First-principles data

[MS2] AlB2-type ScB2 in P6/mmm: mean density of states in a window of roughly ±0.2 eV centred on EF = 0.285 states/eV per atom, mean magnitude of the group velocity on the Fermi surface = 6.128 10⁵ m/s
[optB86b-vdW] ordered Hf0.5Zr0.5O2 in P-4m2, neutral Hf monovacancy (V_Hf), biaxial ε∥ = +2.4% on (001), 48 atoms/cell: cell spin magnetic moment = 4.001 μB, maximum local spin moment = 0.493 μB
[optB88-vdW] Ta2Br5Cl3 in Cm, neutral Li interstitial, 30-atom cell (remark: doubtful: the moment doesn't fit the electron count, so bands are partly filled on this k-mesh): calculated largest gap near EF = 0.798 eV, calculated E_LUMO − E_HOMO = 0.000 eV
[DFT-r2SCAN] ordered In0.25Ga0.25Sc0.5N in P3m1, neutral Ga on the In site (Ga_In), cell size N_atoms = 32: average outward displacement of the defect's nearest neighbors = -0.157 Å, maximum host-atom displacement = 0.161 Å
[DFT-PBE] TaNbO5 in Pm, neutral Ta self-interstitial (Ta_i), supercell size: 28 atoms, reference: pure elements (remark: doubtful: it includes the strain energy of another functional's geometry): energy of formation = 1.81 eV
[DFT-PBE] PbSnSeTe in R3m, I substituting for Te (I_Te), 1-in-7 replacement (remark: doubtful: it includes the strain energy of another functional's geometry): ΔE_sub = -0.56 eV
[mBJ] ordered Y2Mg0.5Zn0.5S4 in F-43m, P substituting for S (P_S) (next to 1 Zn), 12.5% P substitution: cell spin magnetic moment = 1 μB, maximum local spin moment = 0.398 μB
[DFT-PBE] InSb3S3Te3, sheet (remark: doubtful): ionization potential = 5.48 eV
[LAK] ordered Cd0.5Zn0.5Se0.5Te0.5(11-20) surface in P3m1, 8.5-Å-thick slab: electron affinity χ = 3.51 eV
[r²SCAN+D3(BJ)] Hg2TeO4 in P2/c: electron effective mass m* = 0.22 m₀
[DFT (LDA)] HfSe2, sheet: a = 3.688 Å, average nearest-neighbour interatomic distance = 2.641 Å, separation of the outermost nuclei along the surface normal = 3.124 Å, mean bond length at the Se site for 3-fold coordination = 2.641 Å
[PET-OMat-S (machine-learned potential)] Hg8Se3STe4 in P3m1: single-crystal elastic constant C44 = 10.33 GPa, highest Γ-point phonon frequency of the simulation cell = 224.2 1/cm, mixing energy relative to Hg2SeTe and Hg2STe in the P3m1 structure = -0.261 meV/atom
[PET-MAD-S 1.6 (machine-learned potential)] wurtzite HgSe in P63mc: volume = 29.8 Å³/atom; vs lab value: HgSe (F-43m): volume 28.07 Å³/atom (diffraction)
[DFT-PBE] CuIn2Al3O8 in P1, Hg substituting for In (Hg_In) (site 2 of 2), 1-in-4 replacement: a = 3.298 Å, lattice constant b = 5.816 Å, lattice constant c = 8.590 Å, mean dopant-site bond length (CN = 6) = 2.367 Å, relative change in volume per atom = 0.532 %
[DFT-PBEsol] ordered Ge0.5Sn1.5SiN4 in C2, neutral Si on the Sn site (Si_Sn) (site 2 of 2), cell size N_atoms = 28: average outward displacement of the defect's nearest neighbors = -0.256 Å, maximum host-atom displacement = 0.344 Å
[DFT-PBE] wurtzite CdS(11-20) surface, 6.3-Å-thick slab: average nearest-neighbour interatomic distance = 2.506 Å, geometric slab thickness excluding atomic radii = 4.447 Å, minimum distance between any two atoms = 2.473 Å
[DFT-HSE06] B2NP in P3m1, (11-20) surface, 8.7 Å film: calculated smallest valence-to-conduction band gap at the same k-point = 1.809 eV
[DFT-PBEsol] cuprostibite (Cu2Sb), (001) face, 12.3-Å-thick slab: calculated band-gap energy = 0.00 eV; vs lab value: bulk Cu2Sb (P4/nmm): band gap 0 eV (a metal, no gap)
[DFT-PBE] PdNiGeSi, (010) film, thickness: approx. 12 Å, indexing: ordered cell, substitution: Sn for outermost Ge: work function = 4.38 eV
[DFT-PBEsol] Mg2Zn4S3Te3(010) surface in Cm, 6.2-Å-thick slab: ionization potential = 5.82 eV
[DFT-PBE] MnVBi2(11-20) surface in P-3m1, 4.2-Å-thick slab: work function = 4.65 eV
[DFT-PBEsol] Ti2MoSi6 in C222: mean density of states in a window of roughly ±0.2 eV centred on EF = 0.291 states/eV per atom
[SevenNet-l3i5+D3(BJ) (machine-learned potential)] YTaBr4Cl4 in P2: B0 = 12 GPa
[DFT-r2SCAN] α-Ta(110) surface, 7.0-Å-thick slab: E_surf = 2.54 J m⁻²; vs lab value: Ta (Im-3m): mean surface energy 2.5 J/m² (at the melting point)